Calculated properties

1. boron phosphate in P1: PET-MAD-S 1.6 (machine-learned potential) atomic volume 10 Å³ per atom; vs experiment: BPO4 (P3121): volume 9.48 Å³/atom (diffraction)
2. ordered K2Zn0.5Hg0.5Cl4 in Pm: r²SCAN+rVV10 (remark: doubtful) hole conductivity effective mass (directional harmonic mean) 1.377 m₀
3. Ag3BO3 in R-3c, +0.75% biaxial strain in the (0001) plane: DFT (PBE) (0001) out-of-plane strain -1.773 %
4. In2AuAlSb4 in P-4m2: MACE-MPA-0 (machine-learned potential) formation energy -0.1 eV atom⁻¹
5. WMoO6 in P4/mmm: RPBE theoretical Eg 0.2 eV
6. TiWO5 in I4mm: MACE-MPA-0 (machine-learned potential) (remark: without LO-TO splitting) highest-frequency Γ mode without LO–TO splitting 919 cm-1
7. Li6NBr3 in Fm-3m: SevenNet-l3i5+D3(BJ) (machine-learned potential) atomic volume 17 Å³ per atom; vs experiment: volume 17.59 Å³/atom (diffraction)
8. CrCl3, sheet: hybrid DFT (HSE06) IP 8.4 eV
9. PdNi6Al in P4/mmm, (001) plane strained biaxially by -1.6%: DFT (PBEsol) magnetic moment 0.3 μB per atom
10. bcc iron: DFT (PBEsol) bulk modulus 228 GPa; vs experiment: bulk modulus 173 GPa (single crystal, from single-crystal elastic constants)
11. AuGaCl4 in C2/m: PBE+D3(BJ) (remark: doubtful) theoretical Eg 1.0 eV
12. TaSiC2 in P3m1: DFT (PBEsol) atomic volume 12 Å³ per atom
13. MnFeOS in Pm: DFT (PBE) magnetic moment 0.0 μB per atom
14. ordered Cd0.5Hg0.5S in P3m1, P3m1 ordered phase, 33% dissimilar pairs: Stillinger-Weber (force field) atomic volume 25 Å³ per atom
15. lanthanum zirconate pyrochlore, -2.4% strain applied along the [001] axis: HSE06@PBE theoretical minimum direct energy gap 5.551 eV
16. VTaO4 in Cmmm: DFT (PBE) maximum first-shell bond length around vanadium 2.053 angstrom
17. ordered Ba0.5Sr0.5HfO3 in Pmm2, (100) plane strained biaxially by +3%: DFT (PBEsol) (remark: doubtful) hole conductivity effective mass (directional harmonic mean) 1.603 m₀
18. ScAlO3 in R3m, +2% uniaxial strain along [11-20], other dimensions held: rev-vdW-DF2 hole conductivity effective mass (directional harmonic mean) 0.900 m₀, strain energy per atom 3.880 meV/atom, σ_uniaxial (tensile > 0) 5.822 GPa
19. Ru2RhNi in P2/m, at 5 GPa: DFT (PBEsol) atomic volume 13 Å³ per atom
20. ScAl3N4 in Cm: DFT (LDA) (remark: doubtful: it includes the strain energy of another functional's geometry) formation energy -1.7 eV atom⁻¹
21. Hf3Ni2Si3 in Cmcm: DFT (r2SCAN) atomic volume 15 Å³ per atom; vs experiment: volume 15.35 Å³/atom (diffraction)
22. arsenic dioxide in P42/mnm: DFT (r2SCAN) formation energy -0.9 eV atom⁻¹; vs experiment: As2O4 (phase not stated): formation enthalpy -189.7 kcal/mol (298 K)
23. ordered Sc0.875In0.125N in C2/m: PET-OMat-S (machine-learned potential) Voigt–Reuss–Hill shear modulus 135.3 GPa, VRH Young's modulus 327.7 GPa
24. ruthenium monosilicide in P213, same cell size and shape as CoSi: DFT (PBEsol) theoretical Eg 0.2 eV
25. CuVOSe in Pmm2: TPSS magnetic moment 0.4 μB per atom
26. La2InAl2Sb in Imm2: DFT (PBEsol) formation energy -0.6 eV atom⁻¹
27. CrAsS4, freestanding sheet, isotropic in-plane strain of +2.25%: HSEsol (remark: not the ground state) conduction band minimum below the vacuum level 5.3 eV
28. GeSi5C6 in P31m: DFT (PBE) CBM effective mass 0.37 m₀
29. MnPtPdNi in Pmmm, same cell size and shape as MnCoPdNi: WC magnetic moment 1.1 μB per atom
30. ReSTe in P-6m2, P = 8 GPa: PBE+D3(BJ) (remark: doubtful) magnetic moment 0.1 μB per atom
31. CoFe in Pm-3m, -2% strain applied along the [111] axis: EAM (force field) atomic volume 11 Å³ per atom; vs experiment: unstrained CoFe (Pm-3m): volume 11.66 Å³/atom (diffraction)
32. tin nitride in I-43d: MACE-MPA-0 (machine-learned potential) atomic volume 15 Å³ per atom